First-principles data

Formula, Symmetry, System, Theory, Result, expt.
tetragonal lanthanum copper oxysulfide, P4/nmm, "temperature: 300, carriers: holes, doping: 19", AMSET in r2SCAN with spin-orbit coupling, "hole mobility at room temperature (AMSET) 10 cm²/(V s); Seebeck coefficient calculated with AMSET at room temperature and a hole concentration of 10¹⁹ cm⁻³ 374 μV K⁻¹; (S²σ)_max for hole doping (AMSET, T = 300 K) 21.2 μW/(cm K²)", hole mobility 0.5 cm²/(V s) (ZrCuSiAs type)
hexagonal B₆C₃Ce₂Mg, P6/mmm, -, DFT (r2SCAN), magnetic moment per atom 0.00 μB/atom, -
tetragonal CdSiTe₄Zn, I4̄, -, HSEsol, theoretical Eg^dir 1.97 eV; density 5.63 g/cc; energy relative to competing phases 4 meV/atom, -
Cr2BC, Cmcm, -, DFT (r2SCAN), shear modulus G 185 GPa; Young's modulus 448 GPa, -
tetragonal CrMnMoO₆, P4₂nm, -, DFT (r2SCAN), magnetic moment per atom 0.00 μB/atom, -
tetragonal FeHV, P4/nmm, -, DFT (r2SCAN), density 6.40 g/cc; energy relative to competing phases 55 meV/atom; cohesive energy 4.04 eV per atom; total DOS at the Fermi energy 0.51 per eV per atom, -
monoclinic Cr₅KSe₄Te₄, C2/m, -, DFT (r2SCAN), V/N 24.4 Å³ per atom, -
orthorhombic LaSbSe, Pnma, -, r2SCAN+rVV10, magnetic moment per atom 0.00 μB/atom, -
triclinic MgO₂V, P1̄, without spin polarization, DFT (r2SCAN), density 4.93 g/cc; cohesive energy 5.42 eV per atom, -
orthorhombic Au₂I₃K₇O₃, Amm2, -, DFT (r2SCAN), magnetic moment per atom 0.00 μB/atom, -
Mg3Sb2, P-3m1, -, DFT (r2SCAN), theoretical Eg^dir 1.78 eV, -
LiSrP, P63/mmc, -, DFT (r2SCAN), magnetic moment per atom 0.00 μB/atom, -
rhombohedral lead lutetium tantalate, R3, -, DFT (r2SCAN), formation energy -2.60 eV per atom, -
hexagonal Hf₂Sn₃Zr₃, P6₃/mcm, -, DFT (r2SCAN), magnetic moment per atom 0.00 μB/atom, -
monoclinic Ni(OH)₃·H₂O, C2, -, r2SCAN+U+rVV10, V/N 6.8 Å³ per atom, -
tetragonal CoFe₄Pd₂Rh, I4/mmm, -, DFT (r2SCAN), V/N 13.2 Å³ per atom, -
tetragonal Ho₂Pd₂SbTe, P4̄m2, -, DFT (r2SCAN), density 9.31 g/cc; energy relative to competing phases 157 meV/atom; total DOS at the Fermi energy 0.38 per eV per atom, -
Be2SeS, I-42d, -, hybrid DFT (HSE06), theoretical VBM–CBM gap 3.67 eV, -
rhombohedral AuCs₂I, R3̄m, -, DFT (PBE), formation energy -0.94 eV per atom, -
trigonal sodium lanthanum sulfide, P3̄m1, -, an optimally tuned hybrid with spin-orbit coupling, theoretical VBM–CBM gap 4.05 eV, -
chalcopyrite silver indium telluride, -, -, HSEsol, V/N 32.8 Å³ per atom, volume 33.02 Å³/atom (diffraction)
1:2 ordered perovskite barium magnesium niobate, -, -, DFT (r2SCAN), density 6.18 g/cc; energy relative to competing phases -58 meV/atom; cohesive energy 6.30 eV per atom, "density 6.211 g/cm³ (perovskite, theoretical density from lattice constants)"
TbVO3, Pnma, -, hybrid DFT (HSE06), V/N 11.3 Å³ per atom, -
monoclinic F₄MnPd, P2/c, -, r2SCAN+U, density 4.92 g/cc; energy relative to competing phases 19 meV/atom, -
monoclinic Cl₄F₂Rb₂Ta, C2/m, -, r2SCAN+rVV10, magnetic moment per atom 0.00 μB/atom, -
orthorhombic rubidium lead fluoride, Pmmn, -, hybrid DFT (HSE06), theoretical Eg^dir 5.33 eV, -
tetragonal AuNTi₂Zr, P4/mmm, -, DFT (r2SCAN), density 8.68 g/cc; cohesive energy 5.77 eV per atom; total DOS at the Fermi energy 0.46 per eV per atom, -
orthorhombic BrCr₂S₂, Pnma, -, DFT (r2SCAN), highest magnetic moment on any atom 3.40 μ_B; μ_0M_s 0.81 T; modulus of the electron spin polarization P(EF) 100 %; energy advantage of parallel spin alignment over the best alternative arrangement 7.3 meV per magnetic atom, -
tetragonal lithium barium phosphate, I4̄, -, DFT (r2SCAN), r2SCAN electronic dielectric constant 2.66, -
hexagonal NbTe₄Tl₃, P6₃, -, r2SCAN+rVV10, V/N 40.7 Å³ per atom, -
rhombohedral Au₃Na₃Sb₂, R3̄m, -, DFT (r2SCAN), V/N 25.1 Å³ per atom, -
monoclinic niobium dioxide, P2₁/c, -, DFT (r2SCAN), compression modulus 229 GPa, "NbO2 (tetragonal, I41/a): bulk modulus 234.19 GPa (296 K, isothermal, Hill average from single-crystal constants, ultrasonic pulse)"